Calculated properties

HSE06 predicts that perovskite CrInO3 (remark: not the ground state) has a volume of 10 Å³/atom.

GGA-PBEsol predicts that W_Mn in Cr-Mn-Fe-Ga compound CrMnFeGa in F-43m, no. 216 (1 in 8) has a density of states within about 0.4 eV of the Fermi level of 1.031 states/eV per atom.

r²SCAN gives the (001) surface plane of Ti-Mo compound Ti5Mo in P-1, no. 2 (13.2 Å film) a surface energy of 2.0 J/m2.

r²SCAN predicts that Pt_Ni^{0} in Co-Pt-Ni compound CoPt2Ni in Pmm2, no. 25 (32-atom cell, from the pure elements) has a formation energy of 0.0 eV.

r²SCAN+D3(BJ) gives Cd3Hg2SeTe4 in Imm2 a mean electron effective mass of 0.04 m_e.

HSE06 gives Sb_Si in B2 ruthenium monosilicide (1 in 16) a density of states within about 0.4 eV of the Fermi level of 0.123 states/eV per atom.

MS0 predicts that PdAu4Ag4 in I4/mmm has a density of states within about 0.2 eV of the Fermi level of 0.249 states/eV per atom.

SevenNet-0 (machine-learned potential) gives the Ir-Zn-Ga compound Ir2ZnGa in Cmmm, no. 65 a bulk modulus of 224 GPa.

In experiments on CoSi (P213), the work function is 4.87 eV (polycrystal). PBEsol+SOC predicts that cobalt monosilicide(100) surface in Pnma, no. 62 (10.6 Å film) has a work function of 5.0 eV.

r²SCAN gives titanium tantalum germanide (Ti2TaGe6) in C222, no. 21 a volume of 16 Å³/atom.

r²SCAN predicts that the (10-11) surface plane of Mg-In compound Mg2In7 in P-31m, no. 162 (8.4 Å film) has a mean distance to the nearest neighbour of 2.978 Å, a distance between the film's outermost nuclei of 5.881 Å and a shortest distance between two atoms of 2.966 Å.

r²SCAN predicts that Be_Co in C15 Co2Ti in Fd-3m, no. 227 (1 in 16) has a density of states within about 0.4 eV of the Fermi level of 1.276 states/eV per atom.

HSE06 predicts that the (110) surface plane of Mg-Gd-Ni compound Mg3Gd2Ni2 in Cmmm, no. 65 (11.4 Å film) has a net magnetic moment of 2.1 μB/atom.

HSE12s predicts that pseudobrookite-type O5Sc2Ti(010) surface (10.2 Å film) has an electron affinity of 2.9 eV.

r²SCAN predicts that Cl substituting for I (site 3 of 3) in Ba4PI5 in P-1 (1 in 15) has a substitution energy of -1.0 eV.

HISS+SOC gives a (100) film of mercury zinc sulfide (HgZnS2) (about 10 Å thick (on the ordered crystal's own axes), with Se for the outermost S) a theoretical band gap of 2.6 eV.

HSE12 predicts that CN3Ta2V2(11-20) surface in P3m1, no. 156 (4.7 Å film) has a work function of 3.8 eV.

HSE06 predicts that the (10-10) surface plane of Ba-Ga compound BaGa5 in P6/mmm, no. 191 (7.9 Å film) has a work function of 4.0 eV.

r²SCAN gives the (001) surface of Ti2As in I4/mmm (14.1 Å film) a surface energy of 1.7 J/m2.

PET-OMat-S (machine-learned potential) gives Co2Cu2Fe2Ge3Sn in Pmm2, no. 25 a formation energy of -0.1 eV/atom.

r²SCAN predicts that V_Ta^{0} (site 1 of 3) in Ta-W-Mo compound Ta5WMo6 in Immm, no. 71 (24-atom cell, from the pure elements) has a formation energy of 4.8 eV.

In experiments on Rb2PdH4 (P42/mnm), the volume is 20.60 Å³/atom (diffraction). GGA-PBEsol gives Rb2PdH4 in I4/mmm a volume of 21 Å³/atom.

r²SCAN predicts that the Mn-Pt-Sn compound MnPt2Sn4 in R-3m, no. 166 has a lattice constant a of 4.373 Å and a lattice constant c of 27.38 Å.

OFR2 predicts that BaSb4Sn2SrZn2 in Cm, no. 8 (remark: doubtful: it includes the strain energy of another functional's geometry) has a formation energy of -0.5 eV/atom.